r2SCAN+D3 predicts that IrAs3 [Im-3] has a mean atomic volume of 19.0 Å^3/atom. As measured, it has a volume of 18.97 Å³/atom (diffraction).
r2SCAN meta-GGA gives tetragonal FeTe a mean atomic volume of 26.7 Å^3/atom. In the lab, FeTe (P63/mmc) shows a volume of 17.67 Å³/atom (diffraction).
r2SCAN+rVV10 predicts that Cs2Sb [Pnma] has a mean atomic volume of 47.2 Å^3/atom. In experiments on it, the volume is 46.27 Å³/atom (diffraction).
revPBE predicts that LuAu2 [I4/mmm] has a mean atomic volume of 20.8 Å^3/atom.
MS2 gives Tl3VS4 [I-43m] a mean atomic volume of 26.8 Å^3/atom. In the lab, Tl3VS4 (I-43m) shows a volume of 26.41 Å³/atom (diffraction).
revTPSS predicts that chalcopyrite CuInS2 [I-42d] has a mean atomic volume of 21.3 Å^3/atom. As measured, it has a volume of 21.20 Å³/atom (diffraction).
PBE+D3 predicts that Ag2MoI4O14 [C2/c] has a mean atomic volume of 14.7 Å^3/atom. In the lab, it shows a volume of 14.80 Å³/atom (293 K, diffraction).
OFR2 predicts that Ta4AlC3 [P63/mmc] has a mean atomic volume of 12.7 Å^3/atom. In experiments on it, the volume is 12.64 Å³/atom (293 K, diffraction).
vdW-DF-cx gives fcc Rh a mean atomic volume of 13.6 Å^3/atom. As measured, it has a volume of 13.75 Å³/atom (diffraction).
BLYP predicts that B2 TiOs [Pm-3m] has a mean atomic volume of 15.4 Å^3/atom. In experiments on TiOs (Pm-3m), the volume is 14.47 Å³/atom (diffraction).
B3LYP predicts that LuCo3B2 [P6/mmm] has a mean atomic volume of 10.8 Å^3/atom. Measurements on it find a volume of 10.77 Å³/atom (diffraction).
r2SCANh gives KFeO2 [Pbca] a mean atomic volume of 15.4 Å^3/atom. In the lab, KFeO2 (Pbca) shows a volume of 15.55 Å³/atom (diffraction).
vdW-DF3-opt2 predicts that cubic BaZrO3 has a mean atomic volume of 14.8 Å^3/atom. When it is measured, the volume is 14.73 Å³/atom (diffraction).
MS2 predicts that monoclinic NiP2 has a mean atomic volume of 14.5 Å^3/atom. Measurements on it find a volume of 14.59 Å³/atom (diffraction).
r2SCAN meta-GGA gives wolframite InTaO4 [P2/c] a mean atomic volume of 12.1 Å^3/atom. In experiments on it, the volume is 11.98 Å³/atom (diffraction).
OFR2 predicts that orthorhombic α-CuSCN has a mean atomic volume of 15.9 Å^3/atom. Experiment gives it a volume of 16.53 Å³/atom (diffraction).